Relaxed structures from a DFT study of Ta on B's site in BP (F-43m)

They can include metastable forms and reference structures, such as a clean host or a free molecule. Learned potentials proposed many of the starting structures, and made any amorphous part.

A periodic cell (B26P27Ta, atomic moments summing to 1.1 μB), relaxed in r2SCAN with forces of up to 0.40 eV/Å left:
54
Lattice="-6.8043 0 6.8043 0 6.8043 6.8043 -6.8043 6.8043 0" pbc="T T T"
Ta -0.666 0.664 0.683
P -3.37 3.376 3.36
P -5.642 5.646 3.371
P -7.894 7.897 3.411
B -4.507 4.512 4.51
B -6.765 6.769 4.523
B -9.046 9.05 4.499
B -4.583 0.008 4.58
P -5.641 3.378 5.631
P -3.374 5.646 5.633
P -7.917 5.653 5.645
P -10.178 7.927 5.638
P -5.65 7.92 5.646
P -7.923 10.183 5.639
B -6.765 4.522 6.768
B -9.048 6.792 6.785
B -4.517 6.77 6.769
B -11.255 9.101 6.765
B -6.788 9.052 6.785
B -9.097 11.259 6.769
P -7.895 3.412 7.875
P -10.182 5.653 7.91
P -5.65 5.655 7.908
P -7.923 7.927 7.915
P -3.407 7.9 7.879
P -10.2 10.203 7.921
P -5.65 10.187 7.911
P -12.174 8.056 8.049
P -8.056 12.179 8.056
B -9.047 4.505 9.043
B -6.786 6.791 9.045
B -4.502 9.052 9.043
B -11.255 6.77 9.103
B -13.532 9.108 9.103
B -9.056 9.06 9.06
B -11.336 11.338 9.069
B -6.769 11.259 9.103
B -9.108 13.539 9.109
P -7.923 5.653 10.168
P -10.194 7.924 10.192
P -5.649 7.929 10.168
P -7.918 10.196 10.19
P -12.47 10.253 10.239
P -10.254 12.473 10.244
B -9.092 6.776 11.254
B -11.334 9.07 11.332
B -6.772 9.097 11.254
B -9.066 11.336 11.332
B -6.807 4.585 11.383
P -8.046 8.052 12.176
P -10.244 10.247 12.454
P -12.601 12.606 12.582
B -9.096 9.102 13.507
B -11.388 11.392 13.599

A periodic cell (B26P27Ta, charge -1, atomic moments summing to 0.6 μB), relaxed in r2SCAN with forces of up to 0.32 eV/Å left:
54
Lattice="-6.8043 0 6.8043 0 6.8043 6.8043 -6.8043 6.8043 0" pbc="T T T"
Ta -0.811 0.792 0.752
P -3.369 3.373 3.355
P -5.64 5.647 3.372
P -7.89 7.909 3.43
B -9.061 4.53 4.535
B -4.502 4.512 4.514
B -6.764 6.77 4.525
B -9.053 9.052 4.51
B -4.58 0.005 4.579
P -5.641 3.379 5.635
P -3.373 5.65 5.636
P -7.913 5.655 5.65
P -10.189 7.931 5.649
P -5.651 7.918 5.647
P -7.925 10.191 5.646
B -6.757 4.527 6.774
B -9.05 6.793 6.788
B -4.527 6.763 6.77
B -11.273 9.095 6.79
B -6.788 9.053 6.788
B -9.09 11.277 6.789
P -7.869 3.435 7.878
P -10.189 5.659 7.913
P -5.648 5.651 7.911
P -7.923 7.928 7.919
P -3.448 7.88 7.874
P -10.2 10.207 7.923
P -5.652 10.191 7.914
P -12.246 8.031 8.039
P -8.032 12.226 8.057
B -9.049 4.507 9.039
B -6.786 6.791 9.049
B -4.505 9.054 9.042
B -11.27 6.786 9.095
B -13.529 9.13 9.131
B -9.057 9.063 9.063
B -11.329 11.342 9.079
B -6.772 11.267 9.097
B -9.132 13.539 9.119
P -7.926 5.655 10.171
P -10.197 7.925 10.191
P -5.649 7.932 10.169
P -7.914 10.202 10.189
P -12.466 10.252 10.245
P -10.246 12.48 10.252
B -9.088 6.785 11.262
B -11.328 9.071 11.34
B -6.77 9.096 11.253
B -6.803 4.58 11.379
P -8.028 8.055 12.179
P -10.231 10.239 12.466
P -12.586 12.585 12.566
B -9.097 9.094 13.51
B -11.383 11.387 13.594
